DFT results

Formula, Symmetry, Case, Theory, Remark, Ionization potential [eV], measured
3C-SiC, F-43m, "(110) surface, 20.0 Å film, hydrogen-capped", LAK, -, 5.36, -
ordered W₀.₅Mo₀.₅N, No. 156, "(112̄0) facet, film thickness 5.8 Å", DFT-PBE, -, 4.08, -
β-indium monoselenide, No. 194, "two-dimensional (2D) nanosheet, thickness of 2 layers", r2SCAN+D3(BJ), -, 5.92, -
ordered Na₀.₅K₀.₅Cl, No. 166, "(112̄0) facet, film thickness 10.6 Å", DFT-PBE, -, 5.94, -
ScSbSe₂Te, No. 160, "two-dimensional (2D) nanosheet, 1 monolayer", DFT-HSE06, doubtful, 5.96, -
SnGe2STe2, Cm, "(010) surface, 8.4 Å film", DFT-PBE, -, 4.75, -
Li₂SnN₂, No. 164, "(101̄1) facet, film thickness 5.1 Å", DFT-PBE, -, 3.82, -
CaBe₂As₂, No. 164, "(112̄0) facet, film thickness 7.7 Å", DFT-r2SCAN, -, 4.26, -
α-cesium chloride, -, "(110) facet, film thickness 5.7 Å", HSE06@PBE, -, 6.46, CsCl (Pm-3m): ionisation energy = 7.71 eV (photoelectric threshold)
InGaAlN₃, No. 4, "(001) facet, film thickness 14.6 Å", DFT-PBE, -, 6.04, -
ordered Hf₀.₅Zr₀.₅PI₀.₇₅Cl₀.₂₅, -, two-dimensional (2D) nanosheet, HSE06@PBE, "doubtful: the step to a band edge, which was taken from another method's bands, may not hold here", 5.83, -
wurtzite Si₀.₅Ge₀.₅, -, "(112̄0) facet, H-terminated 7.8 Å slab", DFT-PBEsol, -, 4.76, -
ordered Mg₀.₅Zn₀.₅O, No. 31, "(100) facet, film thickness 9.8 Å", r2SCAN+D3(BJ), -, 5.94, -
ordered Sn₀.₅Ge₀.₅S, No. 8, "(010) facet, film thickness 5.9 Å", revPBE, -, 4.18, -
Pb₃S₂Se, No. 164, "(112̄0) facet, film thickness 8.4 Å", rev-vdW-DF2, -, 4.59, -
rock-salt cesium iodide, -, "(001) facet, film thickness 7.6 Å", DFT-PBE, -, 5.43, CsI (Pm-3m): ionisation energy = 6.4 eV (photoemission threshold)
HInO2, Pmn21, "(100) surface, 5.0 Å film", PBE0@PBE, -, 7.79, -
α-germanium monosulfide, -, "two-dimensional (2D) nanosheet, thickness of 3 layers", HSE06@PBE, -, 5.22, "GeS (orthorhombic layered, Pnma): ionisation energy = 5.74 eV (XPS)"
tungsten difluoride dioxide, No. 63, "two-dimensional (2D) nanosheet, thickness of 3 layers", DFT (LDA), -, 8.75, -
hafnium oxide, No. 61, "(001) facet, film thickness 15.3 Å", rSCAN, -, 7.64, -
ordered Mg₀.₂Cd₀.₈S₀.₂Te₀.₈, No. 8, "(010) facet, film thickness 4.6 Å", DFT-r2SCAN, -, 5.87, -
lithium thiogallate, No. 164, "(101̄0) facet, film thickness 15.3 Å", HSE06@PBE, -, 6.86, -
rock-salt lead selenide, No. 225, "(001) facet, film thickness 18.3 Å", HSE03, -, 4.59, -
wurtzite-derived zinc silicon nitride, -, "(010) facet, film thickness 9.5 Å", PBE+D3(BJ), -, 6.05, -